| Crystal | Space group | Case | Method | Result | observed |
|---|---|---|---|---|---|
| ZrZnAl2 | P4_2/mmc | - | DFT-r2SCAN | net moment 0.00 μB/atom | - |
| K2NiF4-type Cs2CdCl4 | I4/mmm | - | r2SCAN+rVV10 | calculated band gap 3.82 eV | Cs2CdCl4 (Ruddlesden-Popper n=1, I4/mmm): optical gap 4.91 eV (nanostructure, 11 nm, diffuse reflectance UV-vis) |
| KVMoF6 | F-43m | - | DFT-HSE06 | calculated band gap 3.67 eV | - |
| ScCo2 | P6_3/mmc | double counting: fixed, kelvin: 600 | PBEsol+DMFT at 600 K with a fixed double counting | magnetic ions' share of the states at the poorer edge of the gap by DMFT, taken as 0 if there is no gap or a wide band sets it 0.0 % | - |
| Cu3PS4 | P-43m | - | r2SCANh | energy of formation -0.22 eV/atom | - |
| K2(HF)4F2·H2O | C2 | - | r2SCAN+rVV10 | energy of formation -1.96 eV/atom | - |
| WMoTe4 | P-6m2 | - | r2SCAN+rVV10 | density 8.52 g/cm³; cohesive energy 4.26 eV/atom | - |
| Rb3NaPd2H4 | P21/m | - | DFT-r2SCAN | net moment 0.00 μB/atom | - |
| RePt3 | R-3m | - | DFT-r2SCAN | density 21.26 g/cm³; cohesive energy 6.23 eV/atom; states at Fermi level 1.041 per eV per atom | - |
| NbVF6 | Fm-3m | - | DFT-PBE | density 3.25 g/cm³; energy above competing phases 44 meV/atom; cohesive energy 5.24 eV/atom; states at Fermi level 0.42 per eV per atom | - |
| Ir2TiGa | I4/mmm | - | DFT-r2SCAN | net moment 0.21 μB/atom | - |
| BaZr(BO3)2 | R-3m | - | DFT-r2SCAN | electronic permittivity by r2SCAN 3.27 | - |
| CsMgI3 | Pm-3m | - | an optimally tuned hybrid (PBE-based) | tuned share of exact exchange at short range 46.3 %; spread of the Wannier function that it's tuned on 2.58 Å² | - |
| Tl2SiF6 | Fm-3m | - | r2SCAN+rVV10 | net moment 0.00 μB/atom | - |
| cotunnite-type BaF2 | - | - | DFT-PBE | volume 18.6 Å³/atom | BaF2 (Fm-3m): volume 19.86 Å³/atom (diffraction) |
| Zr5Al3 | I4/mmm | - | DFT-r2SCAN | density 5.55 g/cm³; energy above competing phases 55 meV/atom; cohesive energy 5.30 eV/atom; states at Fermi level 0.78 per eV per atom | Zr5Al3 (phase not stated): density 5.392 g/cm³ (X-ray density) |